Simulation summary

| Crystal | Space group | System | lab value | Functional | Remark | Result |
|---|---|---|---|---|---|---|
| GaBP2 | P-4m2 | - | - | PET-OMAD-S (machine-learned potential) | - | shear modulus (Hill average) 67.90 GPa; Young's modulus (Hill average) 170.1 GPa; elastic constant C11 214.4 GPa; elastic constant C12 47.11 GPa; elastic constant C13 76.40 GPa; elastic constant C33 201.9 GPa |
| face-centered cubic elemental cadmium | - | - | Cd (P63/mmc): volume 21.59 Å³/atom (diffraction) | MACE-MPA-0 (machine-learned potential) | - | volume 22.6 Å³ per atom |
| InAlO3 | R3m | under biaxial strain of -2.4% in the (0001) plane | - | PW91 | - | energy relative to the unstrained cell 14.32 meV/atom; mean in-plane stress, positive in tension -8.704 GPa |
| B2 MgAu | Pm-3m | - | - | r2SCAN | - | density of states within about 0.2 eV of the Fermi level 0.259 states/eV per atom; mean Fermi velocity 13.65 10⁵ m/s; Drude plasma energy (mean over directions) 8.968 eV; resistivity times mean free path, ρλ (mean over directions) 8.900 10⁻¹⁶ Ω m² |
| ZrTaC2 | P4/mmm | - | - | PBEsol | - | density of states within about 0.2 eV of the Fermi level 0.283 states/eV per atom; mean Fermi velocity 7.530 10⁵ m/s; Drude plasma energy (mean over directions) 6.370 eV; Drude plasma energy (in the basal plane) 6.282 eV; Drude plasma energy (along c) 6.542 eV; resistivity times mean free path, ρλ (mean over directions) 9.782 10⁻¹⁶ Ω m² |
| ZrTi2C3 | I4/mmm | - | - | PET-OMat-S (machine-learned potential) | - | volume 11.3 Å³ per atom |
| B1 titanium(IV) carbide | - | - | formation enthalpy -44.1 kcal/mol, or -0.956 eV/atom (298 K) | PBEsol | - | energy of formation -0.93 eV per atom |
| rutile magnesium difluoride | P4_2/mnm | at 2 GPa | - | PBEsol | - | hole mass (harmonic mean over directions) 2.896 m_e |
| α-aluminium hydride | - | - | AlH3 (Pnnm): volume 9.52 Å³/atom (293 K, diffraction) | PBE | - | volume 8.5 Å³ per atom |
| Ca2PI | R-3m | -0.8% biaxial strain in the (11-20) plane | - | mBJ | - | hole mass (harmonic mean over directions) 0.935 m_e |
| sinoite (disilicon dinitride oxide) | - | at 6 GPa | - | PBE0 | - | calculated smallest direct gap 7.770 eV |
| NaCl-type scandium monoarsenide | - | at 5 GPa | ScAs (Fm-3m) at ambient pressure: band gap 0 eV (metallic, no gap) | r2SCAN | - | calculated band gap 0.00 eV |
| In4Sb3N | P-43m | - | - | PBE | doubtful: it includes the strain energy of another functional's geometry | energy of formation 0.11 eV per atom |
| InCu2Sb | P-6m2 | - | - | r2SCAN | - | volume 18.7 Å³ per atom |
| gamma-copper monobromide | - | - | hole mass 1.4 m_e | GFN1-xTB (tight binding) | - | hole mass (harmonic mean over directions) 2.054 m_e |
| LiAlSi | F-43m | - | - | HSE06 | - | calculated band gap 0.49 eV |
| A15 Ta3Au | Pm-3n | - | volume 17.78 Å³/atom (diffraction) | r2SCAN+SOC | - | volume 17.6 Å³ per atom |
| sodium hydride (NaH) | Fm-3m | - | - | GW (G0W0 from PBE) | - | calculated band gap 6.13 eV |
| Pt2Ga3 | P-3m1 | under biaxial strain of -0.75% in the (0001) plane | - | PBE+SOC | - | density of states within about 0.2 eV of the Fermi level 0.215 states/eV per atom |
| TaMo | Pm-3m | - | - | PBE | - | energy of formation -0.18 eV per atom |
| Zn4Te3Se | P-43m | - | - | PBEsol | - | energy of formation -0.45 eV per atom |
| NaNCO | R3m | +1.2% biaxial strain in the (0001) plane | - | WC | - | energy relative to the unstrained cell 0.235 meV/atom; mean in-plane stress, positive in tension 0.428 GPa |
| rock-salt strontium monoxide | Fm-3m | under biaxial strain of -1% in the (111) plane | unstrained SrO (Fm-3m): electron mass 0.77 m_e (polaron, Hall mobility) | PBEsol+D3 | - | mean electron mass 0.48 electron masses |
| Nowotny–Juza lithium zinc phosphide | - | - | - | r2SCAN | - | energy of formation -0.67 eV per atom |